Calculated properties

the barium ruthenium oxide BaRuO4 (I41/a, no. 88) was studied in TASK (remark: not the ground state), where its calculated Eg equals 0.88 eV.

Within DFT-PBEsol, a (10-10) slab of Mg3La3PdIn2 intermetallic (P-62m, no. 189) (6.6 Å thick) is found to have a specific surface energy of 1.07 J/m^2.

A (110) slab of RbK2H2F (I4/mmm, no. 139) (11.2 Å thick) was studied in DFT (r2SCAN), where its conduction band minimum below the vacuum level equals 0.35 eV.

Within r2SCAN+D3(BJ), the niobium selenide Nb2Se (P4/nmm, no. 129) is found to have a near-Fermi-level density of states (DOS, window half-width ≈ 0.2 eV) of 0.581 states/eV per atom.

Within hybrid DFT (HSE06), a neutral Hg antisite on the Te site (3-fold site) in cadmium mercury telluride Cd2HgTe3 (C2, no. 5) (24-atom cell, μi = μi(pure element)) (remark: doubtful: it includes the strain energy of another functional's geometry) is found to have a defect formation energy of 1.66 eV.

Within DFT (r2SCAN), SrCuO2 (Cmmm) is found to have a volume per atom of 13.2 Å^3/atom.

Within DFT (r2SCAN), a neutral Rh vacancy in rhodium platinum nickel germanide RhPtNi2Ge2 (P4mm, no. 99) (24-atom cell, μi = μi(pure element)) is found to have a defect formation energy of 0.90 eV.

Cu4Ni2InSn intermetallic (Imma, no. 74) was studied in DFT (r2SCAN) (remark: doubtful: the cell and its end members may not have kept one structure), where its Cu2NiSn–Cu2NiIn mixing energy (P4/nmm endmembers as reference) equals -1.522 meV/atom.

Within DFT (r2SCAN), the (10-10) surface of FeCo3Pd2 (P-3m1) (9.0 Å film) is found to have a specific surface energy of 1.85 J/m^2.

As substituting for Sb in Y4SiSb2 (I-42d) (1 in 8) was studied in hybrid DFT (HSE06), where its near-Fermi-level density of states (DOS, window half-width ≈ 0.4 eV) equals 0.698 states/eV per atom.

The (001) surface of LaZnAl (Pnma) (11.2 Å film) was studied in DFT-PBEsol, where its workfunction equals 2.95 eV.

Neutral O in an interstitial position in CaAlSiN3 (calcium aluminum silicon nitride) (P21, no. 4) (36-atom cell, μi = μi(pure element)) was studied in PBEsol+D3 (remark: doubtful: it includes the strain energy of another functional's geometry), where its defect formation energy equals -0.67 eV.

the strontium calcium lead selenide Sr2CaPbSe4 (P2/m, no. 10) was studied in hybrid DFT (HSE06), where its calculated width of the largest electronic gap close to EF equals 2.913 eV and its calculated E_LUMO − E_HOMO equals 2.913 eV.

Within DD-PBE0, the potassium thallium lead bromide KTlPb2Br6 (R3, no. 146) is found to have a calculated width of the largest electronic gap close to EF of 3.839 eV and a calculated E_LUMO − E_HOMO of 3.839 eV.

A Br atom occupying a P lattice site in GaP (gallium monophosphide) (sublattice concentration 1/16) was studied in DFT-PBEsol, where its substitutional energy equals 2.17 eV.

In experiments on bulk BaH2TeO2F4 (Pmn21), the optical gap is 5.9 eV. Within hybrid DFT (HSE06), a (100) slab of BaH2TeO2F4 (Pmn21, no. 31) (8.2 Å thick) is found to have a calculated Eg of 6.35 eV.

Within hybrid DFT (HSE06), a (11-20) slab of rubidium manganese mercury chloride Rb2MnHgCl6 (R-3, no. 148) (10.9 Å thick) (remark: not the ground state) is found to have an average nearest-neighbor distance of 2.547 Å, a film thickness (nucleus to nucleus) of 10.86 Å and a minimum nearest-neighbour distance of 2.316 Å.

Within hybrid DFT (HSE06), a Si atom occupying a Sb lattice site (site 3 of 4) in indium gallium antimonide In5Ga2Sb7 (I-4m2, no. 119) (sublattice concentration 1/14) is found to have a calculated width of the largest electronic gap close to EF of 0.254 eV and a calculated E_LUMO − E_HOMO of 0.000 eV.

NiAg2Al3 intermetallic (P-6m2, no. 187) was studied in DFT (r2SCAN), where its unit-cell edge length a equals 2.876 Å and its c-axis length equals 12.55 Å.

An Al atom occupying a Nb lattice site in Nb2C (niobium hemicarbide) (P-3m1, no. 164) (sublattice concentration 1/18) was studied in DFT (r2SCAN), where its near-Fermi-level density of states (DOS, window half-width ≈ 0.4 eV) equals 0.419 states/eV per atom.

A (010) slab of VPd11 intermetallic (Cmmm, no. 65) (11.6 Å thick) was studied in MEAM (force field), where its specific surface energy equals 1.76 J/m^2.

Within PET-OMat-S (machine-learned potential), SrCo4RhP2 (Immm) is found to have a volume per atom of 14.1 Å^3/atom.

A sheet of NbS2H (R3m, no. 160) (number of layers: 1) was studied in HSE06+D3, where its conduction band minimum below the vacuum level equals 3.94 eV.

the ruthenium silicide Ru2Si (Pnma, no. 62) was studied in hybrid DFT (HSE06), where its near-Fermi-level density of states (DOS, window half-width ≈ 0.4 eV) equals 0.517 states/eV per atom.

A neutral Pd vacancy (4-fold site) in barium palladium silver antimonide Ba2Pd3AgSb4 (P-4m2, no. 115) (cell size N_atoms = 30) was studied in optB88-vdW, where its near-Fermi-level density of states (DOS, window half-width ≈ 0.4 eV) equals 0.458 states/eV per atom.

Within DFT (r2SCAN), a Co atom occupying a Pd lattice site (next to 6 Au, 2 Cr and 4 Pd) in CrPd3Au2 intermetallic (P2/m, no. 10) (sublattice concentration 1/12) is found to have a near-Fermi-level density of states (DOS, window half-width ≈ 0.4 eV) of 0.728 states/eV per atom, a spin polarization ratio near the Fermi energy of -7.49 %, a net μ_spin per cell of 2.546 μB and a largest local spin magnetic moment μ_spin of 3.689 μB.

Within DFT (r2SCAN), a (11-20) slab of mercury zinc sulfide HgZnS2 (R3m, no. 160) (4.0 Å thick) is found to have a calculated Eg of 2.21 eV.

Within optB88-vdW, the (100) surface of BaPdGe3 (I4mm) (9.1 Å film) is found to have a workfunction of 3.83 eV.

Within HSE06+D3(BJ), a sheet of platinum vanadium sulfide PtV2S6 (C2/m, no. 12) (number of layers: 1) (remark: doubtful: it includes the strain energy of another functional's geometry) is found to have a formation enthalpy of -0.69 eV per atom.

Al3As2Sb (Pm, no. 6) was studied in hybrid DFT (HSE06), where its unit-cell edge length a equals 7.166 Å, its lattice constant b equals 4.130 Å and its c-axis length equals 10.12 Å.

A (110) slab of lanthanum silver arsenide La2AgAs (Cmcm, no. 63) (8.0 Å thick) was studied in DFT (r2SCAN), where its calculated Eg equals 0.00 eV.

FrAt (francium astatide) (Pm-3m, no. 221) was studied in DD-RSH-CAM, where its calculated width of the largest electronic gap close to EF equals 4.385 eV and its calculated E_LUMO − E_HOMO equals 4.385 eV.